Q: What does SevenNet-l3i5 (machine-learned potential) give for Mg₃Co₂Ga [P4/mmm, #123]?
A: The atomic volume is 16 Å³ per atom.

Q: What does optB88-vdW give for ScRuCo₂C [P4/mmm, #123] (+2% biaxial strain in the (001) plane)?
A: The atomic volume is 12 Å³ per atom.

Task: estimate the hybrid DFT (HSE06) result for CrIr₂ [Fmmm, #69].
Answer: atomic volume 13 Å³ per atom

Task: estimate the rev-vdW-DF2 result for Y₂PdAg [P4/mmm, #123].
Answer: atomic volume 22 Å³ per atom

Task: estimate the optB88-vdW result for AgTlSnClF₅ [P1, #1].
Answer: atomic volume 20 Å³ per atom

Task: estimate the hybrid DFT (HSE06) result for BaPb₂N₂ [P3̄m1, #164].
Answer: atomic volume 23 Å³ per atom

Task: estimate the DFT-PBEsol result for As₃AlN₃Sb [Cm, #8].
Answer: atomic volume 16 Å³ per atom

Task: estimate the rVV10 result for TiS3 [Cmcm] (+0.75% biaxial strain in the (010) plane).
Answer: atomic volume 20 Å³ per atom
As measured, unstrained TiS3 (P21/m) has a volume of 18.12 Å³/atom (293 K, diffraction).

Task: estimate the rVV10 result for VSn₂S₃Se₃ [R3, #146].
Answer: atomic volume 24 Å³ per atom

Task: estimate the hybrid DFT (HSE06) result for Sr₃Ga₂O₆ [I4/mmm, #139].
Answer: atomic volume 14 Å³ per atom

Task: estimate the hybrid DFT (HSE06) result for FrCs₃Br₄Cl₄ [Amm2, #38].
Answer: atomic volume 45 Å³ per atom

Task: estimate the hybrid DFT (HSE06) result for Ti₂Ta₂N₃ [I4/mmm, #139].
Answer: atomic volume 11 Å³ per atom

Task: estimate the HSE06+D3(BJ) result for HfV₂S₄Se₂ [P3̄m1, #164].
Answer: atomic volume 19 Å³ per atom

Task: estimate the optB88-vdW result for NiSn4 [I4/mmm] (+1.2% biaxial strain in the (001) plane).
Answer: atomic volume 25 Å³ per atom

Task: estimate the OFR2 result for SrMg₃Ag₂ [P6/mmm, #191].
Answer: atomic volume 23 Å³ per atom

Task: estimate the DFT (r2SCAN) result for ordered RhSn₁.₅Ge₀.₅ [Fmm2, #42].
Answer: atomic volume 19 Å³ per atom

Q: What does SCAN+rVV10 give for HfPb3O8 [Immm]?
A: The atomic volume is 14 Å³ per atom.

Task: estimate the DFT-PBEsol result for lead diselenide [P4₂/mnm, #136].
Answer: atomic volume 30 Å³ per atom

Task: estimate the DFT (r2SCAN) result for calcium telluride [P6₃/mmc, #194].
Answer: atomic volume 33 Å³ per atom
In experiments on CaTe (Fm-3m), the volume is 31.93 Å³/atom (diffraction).

Q: What does DFT-PBEsol give for InGa₆N₅As₂ [R3m, #160]?
A: The atomic volume is 15 Å³ per atom.

Task: estimate the optB86b-vdW result for BaAg₂Ge₂ [I4/mmm, #139].
Answer: atomic volume 23 Å³ per atom
Experiment gives BaAg2Ge2 (I4/mmm) a volume of 22.42 Å³/atom (diffraction).

Task: estimate the optB88-vdW result for beta-Nb2C [P-31m].
Answer: atomic volume 14 Å³ per atom

Task: estimate the rev-vdW-DF2 result for Pb₄SnTe₅ [R3̄m, #166].
Answer: atomic volume 35 Å³ per atom

Task: estimate the PET-OMAD-S (machine-learned potential) result for ScTaO4 [I-4m2] (-0.75% uniaxial strain along [001]).
Answer: atomic volume 13 Å³ per atom